We ran r2SCAN+rVV10 on Rh4Sc5Si6 (Immm) and found that its width of the spectral range with hyperbolic behavior is 0.00 eV, its C* (CIE L*C*h) is 3, its L* colour parameter is 73, its a* (CIE 1976 L*a*b*) is -2, its CIELAB b* is -3 and its lowest principal plasma energy is 1.57 eV.
We ran strained cells' stresses (r2SCAN+rVV10) on rock-salt magnesium monosulfide and found that its P-wave modulus (AMSET input) is 160 GPa.
When rhombohedral aluminium trifluoride is calculated with DFT (r2SCAN), the clamped-ion permittivity ε_∞ computed with the r2SCAN functional is 1.93.
We ran DFT (r2SCAN) on InYCa (P63/mmc) and found that its computed electronic band gap is 0.00 eV.
We ran hybrid DFT (HSE06) on TaMnCu6Se8 (F-43m) and found that its computed electronic band gap is 0.57 eV.
When GaHgSbTe (R3m) is calculated with DFT (r2SCAN), the Debye sound velocity is 2.02 km s⁻¹, the highest acoustic velocity v_max over all propagation directions is 3.75 km s⁻¹, the min. single-crystal sound speed (all directions) is 1.48 km s⁻¹, the polycrystalline acoustic impedance is 22.6 MRayl and the κ_min (Cahill, 300 K) is 0.38 W m-1 K-1.
When Ga4CdAs4S (R3m) is calculated with AMSET without the carriers' screening of phonons (r2SCAN's bands fitted to HSE06's, with spin-orbit coupling), the relative contribution of polar optical phonons to hole scattering in the pure crystal at 600 K is 90 %, the AMSET peak σS² along the most favorable axis divided by σS² along the least favorable axis at equal p-type doping and 600 K is 4.8, the doping-optimised p-type AMSET power factor along the most favourable axis at 600 K is 17.5 μW/(cm K²), the σ (p = 10¹⁹ cm⁻³, 600 K, AMSET) is 67 S/cm and the AMSET-calculated mobility at 600 K for a hole concentration of 10¹⁹ cm⁻³ is 42 cm²/Vs.
We ran DFT (r2SCAN) on Fe2Al4O9 (P-3c1) (temperature: 300) (remark: without scattering by spins) and found that its κ_L along the highest-κ direction at 300 K (r2SCAN, BTE) is 14.90 W m-1 K-1, its isotopically pure average lattice thermal conductivity at 300 K (r2SCAN, BTE) is 13.80 W m-1 K-1, its aa component of the lattice thermal conductivity tensor at 300 K (BTE with r2SCAN force constants) is 13.15 W m-1 K-1, its lattice thermal conductivity along the b axis at 300 K (BTE, r2SCAN) is 13.15 W m-1 K-1 and its κ_L along c at 300 K (r2SCAN-BTE) is 14.90 W m-1 K-1.
We ran DFT (r2SCAN) on the (213) surface of AgCuHgGeTe4 (I-4) and found that its surface energy is 0.33 J/m2.
When rubidium fluorosulfite (P21/m) is calculated with BSE on r2SCAN, the fluorine K-edge XANES linear dichroic signal is 6.21 Mb and the Bethe-Salpeter exciton binding energy E_b of the first F 1s absorption peak is 4.6 eV.
When Ga2Ir (Fm-3m) is calculated with r2SCAN+rVV10, the rigidity modulus is 29 GPa and the Young's modulus is 81 GPa.
We ran DFT (r2SCAN) on IrSr3NaO6 (R-3c) and found that its formation energy per atom is -2.33 eV atom⁻¹.
When the (105) surface of ZrNi2Si2 (I4/mmm) (no spin) is calculated with DFT (r2SCAN), the work function φ is 4.10 eV.
When Zr2PTe (01-12) (R3m) is calculated with DFT (r2SCAN), the surface energy is 1.02 J/m2.
When In4HgAs4Se (R3m) is calculated with Boltzmann equation in r2SCAN+rVV10, the fractional contribution of intermode tunnelling to κ_ph at T = 300 K from the phonon Boltzmann equation in r2SCAN is 3.50 % and the average relative linewidth ⟨Γ/ω⟩ at 300 K from the r2SCAN phonon Boltzmann equation is 2.69 %.
We ran hybrid DFT (HSE06) on orthorhombic chromium(III) vanadate and found that its birefringence at 193 nm from the HSE06 band structure is 0.250 and its 193 nm refractive index calculated with the HSE06 hybrid functional is 2.50.
We ran rev-vdW-DF2 on TaTe4I (P-1) and found that its calculated density is 7.02 g/cm^3 and its formation energy ΔE_cp relative to the most competing phases is -9 meV per atom.
We ran hybrid DFT (HSE06) on KMgAs (P4/nmm) and found that its magnetic moment per atom is 0.00 μB per atom.
When Ta5Se2 (I4/mmm) is calculated with the bands' velocities (r2SCAN, with PBEsol's spin-orbit correction), the unscreened free-carrier plasma energy (r2SCAN meta-GGA, any SOC correction included) is 3.28 eV.
We ran r2SCAN+U on Fe21O23 (P1) and found that its rigidity modulus is 65 GPa and its Young's modulus is 173 GPa.
We ran Boltzmann equation in r2SCAN+U on barium hypomanganate (R-3m) (remark: without scattering by spins) and found that its r2SCAN+U Boltzmann-transport phonon thermal conductivity anisotropy factor (highest/lowest direction) at T = 300 K is 1.19, its lattice thermal conductivity along the least conductive direction at 300 K (BTE, r2SCAN+U) is 0.93 W m-1 K-1 and its κ_l,avg (300 K, phonon BTE, r2SCAN+U) is 0.98 W m-1 K-1.
We ran Boltzmann equation in r2SCAN+rVV10 on GaSi2As (I-42d) and found that its fractional contribution of intermode tunnelling to κ_ph at T = 300 K from the phonon Boltzmann equation in r2SCAN is 0.35 %, its anisotropy factor κ_lat(max)/κ_lat(min) at T = 300 K from the BTE with the r2SCAN meta-GGA is 1.21, its 300 K lattice thermal conductivity (LTC) in the lowest-κ direction from r2SCAN Boltzmann transport calculations is 66.34 W m-1 K-1, its average relative linewidth ⟨Γ/ω⟩ at 300 K from the r2SCAN phonon Boltzmann equation is 0.23 % and its average lattice thermal conductivity at 300 K (r2SCAN+rVV10) is 75.7 W m-1 K-1.
We ran DFT (r2SCAN) on MgFeGaO4 (Imma) and found that its formation energy per atom is -2.18 eV atom⁻¹.
We ran r2SCAN's bands fitted to HSE06's (with spin-orbit coupling) on In2MgCu2S5 (Cm) (temperature: 600, bands: hse06, doping: 19) and found that its bandgap of the input band structure (HSE06 with spin-orbit coupling, negative if the bands overlap) is 1.26 eV.
We ran DFT (r2SCAN) on SnCs2Ge3O9 (P63/m) and found that its volume per atom is 16.2 Å³ per atom. Experimentally, it has a volume of 16.06 Å³/atom (diffraction).
We ran r2SCAN+rVV10 on Ca3Ga11 (Immm) and found that its width of the spectral range with hyperbolic behavior is 0.00 eV, its C* (CIE L*C*h) is 2, its L* colour parameter is 84, its a* (CIE 1976 L*a*b*) is 0.00, its CIELAB b* is -2 and its lowest principal plasma energy is 4.36 eV.
We ran DFT (r2SCAN) on In3Nb13 (210) (Fm-3) and found that its surface energy is 2.21 J/m2.
We ran Boltzmann equation in PBEsol on double perovskite barium manganese tungstate (temperature: 300) and found that its phonon ⟨Γ/ω⟩ at 300 K (PBEsol, BTE) is 4.95 % and its fraction of lattice thermal conductivity due to wave-like tunneling at 300 K from the Boltzmann transport equation with PBEsol is 18.49 %.
We ran DFT (r2SCAN) on Zn3Ni12Hf (P4/mmm) (remark: the magnetic order is undecided) and found that its magnetic moment per atom is 0.28 μB per atom.
When double perovskite CoSr2TeO6 is calculated with r2SCAN+U, the bulk modulus is 139 GPa.
When Mg3GeO5 (P63mc) is calculated with DFT (r2SCAN), the magnetic moment per atom is 0.00 μB per atom.
When orthorhombic sodium metatantalate (Pnma) (carriers: electrons) is calculated with HSE06 with spin-orbit coupling where it matters, at 300 K, the density of states effective mass for electrons m_de with the HSE06 hybrid functional is 0.65 m0.